{"formula": "antifluorite K2Se", "sg": "Fm-3m", "case": "on the r2SCAN+rVV10 structure", "xc": "evGW0", "calculated least direct gap [eV]": 4.46}
{"formula": "macedonite (lead titanate)", "xc": "B3LYP", "remark": "it relaxed far from the starting structure", "lattice constant a [Å]": 3.825, "lattice constant c [Å]": 4.935, "experiment": "a = 3.897, c = 4.144 Å (tetragonal)"}
{"formula": "K₂Ce(PO₄)₂", "sg": "I4₁/amd", "xc": "r²SCAN0", "volume [Å³ per atom]": 16, "experiment": "volume 15.86 Å³/atom (diffraction)"}
{"formula": "NaSmP₂S₆", "sg": "P2₁/c", "xc": "PBE0", "remark": "4f levels left out", "calculated least direct gap [eV]": 4.65}
{"formula": "calcite-type manganese carbonate", "xc": "r²SCAN+U", "formation energy [eV per atom]": -1.9, "experiment": "formation enthalpy -894.1 kJ/mol (298 K)"}
{"formula": "yttrium nickel carbide (YNiC₂)", "sg": "Amm2", "xc": "revPBE", "lattice constant a [Å]": 3.637, "lattice constant b [Å]": 4.537, "lattice constant c [Å]": 6.037, "experiment": "a = 3.572, b = 4.507, c = 6.032 Å (single crystal, 320 K, single-crystal X-ray diffraction, on the paper's own axes)"}
{"formula": "thallium lead telluride (Tl₄PbTe₃)", "sg": "I4/mcm", "xc": "r²SCAN+rVV10, corrected for spin-orbit coupling", "calculated band gap [eV]": 0.1, "experiment": "band gap 0.19 eV (tetragonal, single crystal, ellipsometry / UV-vis diffuse reflectance)"}
{"formula": "monoclinic zirconia", "sg": "P2₁/c", "xc": "vdW-DF2", "calculated band gap [eV]": 3.6, "experiment": "band gap 5.3 eV"}
{"formula": "rubidium tetrachlorocuprate (Rb₂CuCl₄)", "sg": "Cmce", "xc": "DFT-HSE06", "bulk modulus [GPa]": 14}
{"formula": "iridarsenite (iridium diarsenide)", "xc": "DFT (LDA)", "volume [Å³ per atom]": 17, "experiment": "volume 17.34 Å³/atom (diffraction)"}
{"formula": "thenardite (sodium sulfate)", "sg": "Fddd", "xc": "r²SCANh", "remark": "of the electrons alone, at long wavelengths", "refractive index": 1.47, "birefringence": 0.0145, "experiment": "refractive index 1.464 (at 589 nm, single value), size of the birefringence 0.013 (thenardite)"}
{"formula": "YIG (Y₃Fe₅O₁₂)", "sg": "Ia-3d", "xc": "DFT-r2SCAN", "spin moment of Fe [μB]": 3.86, "experiment": "ordered moment 3.75 μB (garnet, for Fe, octahedral (a) site, polarized neutron diffraction)"}
{"formula": "gamma-titanium aluminide", "sg": "P4/mmm", "xc": "LAK", "isotropic shear modulus [GPa]": 81.8, "isotropic Young's modulus [GPa]": 199, "isotropic Poisson's ratio": 0.216, "elastic constant C11 [GPa]": 235, "elastic constant C12 [GPa]": 40.2, "elastic constant C13 [GPa]": 75.9, "experiment": "TiAl (γ, P4/mmm): shear modulus 70.1 GPa, Young's modulus 175 GPa, Poisson's ratio 0.238"}
{"formula": "forsterite (Mg2SiO4)", "sg": "Pnma", "xc": "rVV10", "volume [Å³ per atom]": 11, "experiment": "volume 10.37 Å³/atom (diffraction)"}
{"formula": "Th₇Rh₃ intermetallic", "sg": "P6₃mc", "xc": "DFT (LDA)", "volume [Å³ per atom]": 26, "experiment": "volume 27.40 Å³/atom (diffraction)"}
{"formula": "molybdenum germanide (Mo₅Ge₃)", "sg": "P6₃/mcm", "xc": "DFT-HSE06", "formation energy [eV per atom]": 0.0}
{"formula": "wurtzite-stannite Cu₂MgSiS₄", "xc": "DFT-r2SCAN", "volume [Å³ per atom]": 19, "experiment": "volume 18.83 Å³/atom (293 K, diffraction)"}
{"formula": "calcite-type iron borate", "xc": "PBE+U", "highest phonon at Γ with LO-TO splitting [cm⁻¹]": 1302}
{"formula": "delafossite AgInO2", "sg": "R-3m", "xc": "optB86b-vdW", "calculated band gap [eV]": 0.3, "experiment": "band gap 2.0 eV"}
{"formula": "layered perovskite distrontium ruthenate", "sg": "I4/mmm", "xc": "revTPSS", "formation energy [eV per atom]": -2.1}
{"formula": "millerite (NiS)", "sg": "R3m", "xc": "LAK", "spin moment of Ni [μB]": 1.07, "experiment": "NiS (B8 (NiAs type), P63/mmc): ordered moment 1.5 μB (for Ni, at 0 K)"}
{"formula": "zinc selenide (ZnSe)", "xc": "DFT-PBE", "elastic constant C33 [GPa]": 79.7, "elastic constant C44 [GPa]": 37.1, "elastic constant C66 [GPa]": 37.1, "experiment": "C44 40.5 GPa (cubic)"}
{"formula": "scheelite-type strontium molybdate", "sg": "I4₁/a", "xc": "DFT-r2SCAN", "formation energy [eV per atom]": -2.8, "experiment": "formation enthalpy -1561.1 kJ/mol, or -2.6966 eV/atom (298 K)"}
{"formula": "cubic silicon pyrophosphate", "sg": "Pa-3", "xc": "vdW-DF3-opt2", "remark": "without LO-TO splitting", "highest zone-center phonon [cm⁻¹]": 1316, "experiment": "highest zone-centre phonon 1234 cm⁻¹ (cubic, polycrystal, Ag mode, Raman spectroscopy)"}